| formula | space group | system | functional | remark | result | experiment |
|---|---|---|---|---|---|---|
| TaScB2 | No. 31 | uniaxial strain ∥ [010]: +1.5% | PET-MAD-S 1.6 (machine-learned potential) | - | strain energy 2.666 meV/atom; longitudinal stress in uniaxial tension (+) or compression (−) 4.695 GPa | - |
| CdNa6Br8 | No. 225 | with the lattice vectors of Na6CdCl8 | PBE+D3 | - | average electron effective mass 0.39 m_0 | - |
| Al8Co2ZnCa | No. 65 | - | MACE-MPA-0 (machine-learned potential) | - | modulus of rigidity (Hill average) 40.78 GPa; Hill-averaged Young's modulus 104.3 GPa | - |
| In3GaCdZnO8 | No. 160 | - | MACE-MPA-0 (machine-learned potential) | - | bulk modulus B_0 132 GPa | - |
| ZrTiO4 | P21/m | at 6 GPa | GLLB-SC | doubtful: the cell's symmetry or starting geometry may have kept it from a lower structure | calculated E_g (direct) 5.120 eV | ZrTiO4 (alloy, Pbcn) at ambient pressure: band gap 3.65 eV (diffuse reflectance at room temperature) |
| Co2CrTaB2 | No. 189 | - | PBE | - | magnetic moment 0.34 μB per atom | - |
| full-Heusler Ni2MnGe | - | - | PBE | - | E_form -0.23 eV atom⁻¹ | - |
| sulfur | No. 221 | uniaxially strained by +1.5% along [111], zero transverse strain | AM05 | doubtful: the k-mesh, or the interpolation on it, may be too coarse | strain energy 0.700 meV/atom; longitudinal stress in uniaxial tension (+) or compression (−) 1.216 GPa | - |
| NbTaNa2O6 | No. 148 | - | PBEsol | doubtful | m_h* (harmonic average over directions) 3.784 m_0 | - |
| PbMo6S8 | No. 148 | (0001) biaxial strain, ε = +1.5% | PBEsol | - | strain energy 3.230 meV/atom; mean in-plane normal stress in the tension-positive convention 1.909 GPa | - |
| Al6La | No. 221 | - | PET-MAD-S 1.6 (machine-learned potential) | without LO-TO splitting | highest-frequency Γ mode without LO–TO splitting 586 cm⁻¹ | - |
| Hg6SSe5 | No. 156 | - | PBEsol | doubtful | modulus of rigidity (Hill average) 13.15 GPa; Hill-averaged Young's modulus 36.40 GPa; C11 70.04 GPa; C12 48.09 GPa; C13 37.42 GPa; C33 83.87 GPa | - |
| AuTi3C | No. 221 | - | PBEsol | - | atomic volume 14.2 Å³/atom | - |
| ScCu2AlO4 | P-3m1 | - | PBE | - | average electron effective mass 0.59 m_0 | - |
| Ti2SrBaS6 | No. 187 | - | PBE | - | E_form -1.62 eV atom⁻¹ | - |
| InNa5S4 | No. 11 | (010) biaxial strain, ε = -0.75% | PET-MAD-S 1.6 (machine-learned potential) | - | atomic volume 22.9 Å³/atom | - |
| LaBe | Pm-3m | - | PET-OMAD-S (machine-learned potential) | without LO-TO splitting | highest-frequency Γ mode without LO–TO splitting 292 cm⁻¹ | - |
| PtHfS2Te2 | - | ultrathin sheet, uniaxially strained in-plane by +2%, normal to a shortest lattice vector | PBEsol | doubtful | shortest Te nearest-neighbour distance 2.636 angstrom | - |
| NbInSr2O6 | No. 225 | - | r2SCAN | doubtful: it includes the strain energy of another functional's geometry | E_form -2.90 eV atom⁻¹ | - |
| VTaS5 | No. 6 | - | SCAN | - | calculated band-gap energy 0.00 eV | - |
| SrI2 | Pnma | +1.5% uniaxial strain along [100], other dimensions held | PBE | - | calculated band-gap energy 3.78 eV | - |
| indium antimonide | No. 59 | - | LDA | doubtful | average DOS within approximately ±0.4 eV of the Fermi level 0.535 states/eV per atom | - |
| KFeTe2 | C2/c | -1.5% biaxial strain in the (010) plane | PBEsol | doubtful: it includes the strain energy of another functional's geometry | strain energy -3.487 meV/atom | - |
| Ga3AsSb2 | No. 156 | - | r2SCAN | doubtful: it includes the strain energy of another functional's geometry | E_form -0.27 eV atom⁻¹ | - |
| AgY6Mg | No. 187 | - | RPBE | - | calculated band-gap energy 0.00 eV | - |
| HgCd2F6 | No. 15 | - | LDA | - | E_form -2.28 eV atom⁻¹ | - |
| SiGe | P63/mmc | - | r2SCAN | doubtful: it includes the strain energy of another functional's geometry | relative energy E_rel (reference: P3m1 structure) 454.4 meV/atom | - |
| sodium orthovanadate | No. 121 | under 4 GPa pressure | PET-OMat-S (machine-learned potential) | - | atomic volume 14.4 Å³/atom | - |
| VTaNa2O6 | No. 225 | under 12 GPa pressure | HSEsol | - | calculated band-gap energy 1.87 eV | - |
| Sn3Ge3N8 | No. 5 | uniaxially strained by +1% along [100], zero transverse strain | GLLB-SC | - | average electron effective mass 0.15 m_0 | - |
| NiFeB2 | No. 119 | (110) biaxial strain, ε = -1.5% | PBEsol | - | calculated band-gap energy 0.00 eV | - |
| Pd2Pt2GeSi | No. 8 | - | PET-MAD-S 1.6 (machine-learned potential) | doubtful | modulus of rigidity (Hill average) 36.49 GPa; Hill-averaged Young's modulus 102.0 GPa; VRH Poisson's ratio 0.397; v_L (polycrystal) 4.170 km/s; polycrystalline shear wave velocity 1.722 km/s; elastic-constant Debye temperature T_D 231.1 K | - |